S1 Se2 [P1, no. 1], -3.6% biaxial strain in the (001) plane | r2SCAN+rVV10 | directional harmonic mean hole mass ⟨1/mh*⟩⁻¹: 0.737 mₑ | energy relative to the unstrained structure: 6.481 meV/atom | mean in-plane stress (negative in compression): -1.001 GPa
B2 Mn5 Si1 [I4/mcm, no. 140] | DFT-r2SCAN | magnetic moment per atom: 1.17 μ_B/atom; vs expt.: saturation moment per atom = 0.7664 μB (polycrystal, 5 K, SQUID magnetometry)
Hf1 Se1 [P6_3/mmc, no. 194] | v2-sregTM | near-Fermi-level density of states (DOS, window half-width ≈ 0.2 eV): 0.264 states/eV per atom | mean carrier speed at the Fermi energy: 5.262 10⁵ m/s
Ge1 Mg2 S4 [P-3m1, no. 164] | DFT-r2SCAN | volume per atom: 20.4 A^3/atom
F6 Nb1 V1 [I4/mmm, no. 139] | DFT-HSE06 | largest local magnetic moment (spin contribution): 2.618 Bohr magnetons
CuAu-I-type PtMn, +0.75% uniaxial strain along [100] | DFT-HSE06 | calculated band gap: 0.00 eV; vs expt.: unstrained PtMn (P4/mmm): band gap = 0 eV (metallic, no gap)
Be1 Hg4 Se5 [I-4, no. 82] | PET-OMat-S (machine-learned potential) | wavenumber of the lowest-lying optical phonon at the Brillouin zone centre (negative if imaginary): 24.66 1/cm
Co1 Fe1 Ni2 [I4/mmm, no. 139] | DFT-r2SCAN | volume per atom: 10.9 A^3/atom